Simulation summary

Crystal & Symmetry & experiment & Method & Result \\
\hline
Mo6Ta2W & No. 162 & - & DFT-r2SCAN & volumetric mass density 12.83 g/cm³; average nearest-neighbor distance ⟨dNN⟩ 2.731 Å; lattice parameter along the a axis 7.772 Å; c 2.775 Å; ⟨d⟩ from the W site to its 14 NNs 2.921 Å \\
Ni2PtIrGe2 & No. 99 & - & DFT-r2SCAN & volumetric mass density 13.50 g/cm³; average nearest-neighbor distance ⟨dNN⟩ 2.390 Å; lattice parameter along the a axis 3.606 Å; c 6.149 Å; ⟨d⟩ from the Ir site to its 13 NNs 2.822 Å \\
AuSr2Sb & No. 123 & - & DFT-r2SCAN & volumetric mass density 6.686 g/cm³; average nearest-neighbor distance ⟨dNN⟩ 3.416 Å; lattice parameter along the a axis 5.549 Å; c 3.984 Å; shortest distance between gold and a neighbouring atom 3.416 Å \\
InAgAu2Cu & No. 156 & - & DFT-r2SCAN & volumetric mass density 12.07 g/cm³; average nearest-neighbor distance ⟨dNN⟩ 2.657 Å; lattice parameter along the a axis 4.431 Å; c 5.504 Å; ⟨d⟩ from the Cu site to its 11 NNs 2.795 Å \\
InAg5 & No. 10 & - & DFT-r2SCAN & volumetric mass density 10.05 g/cm³; average distance from In to its 12 nearest neighbors 2.954 Å \\
ZnCsSb & No. 194 & a = 4.559 Å (single crystal, 100 K, single-crystal X-ray diffraction) & DFT-r2SCAN & volumetric mass density 4.847 g/cm³; average nearest-neighbor distance ⟨dNN⟩ 3.098 Å; lattice parameter along the a axis 4.565 Å; c 12.15 Å; ⟨d⟩ from the Cs site to its 12 NNs 4.022 Å \\
AgCa2GaTe4 & I-42m & - & DFT-r2SCAN & volumetric mass density 4.275 g/cm³; average nearest-neighbor distance ⟨dNN⟩ 2.773 Å; lattice parameter along the a axis 6.640 Å; c 13.54 Å; ⟨d⟩ from the Ca site to its 4 NNs 3.042 Å \\
Na5CsH4F2 & No. 65 & - & DFT-r2SCAN & volumetric mass density 2.306 g/cm³; average nearest-neighbor distance ⟨dNN⟩ 2.348 Å; lattice parameter along the a axis 5.361 Å; b-axis lattice constant 14.70 Å; c 5.299 Å; average distance from Cs to its 6 nearest neighbors 2.707 Å \\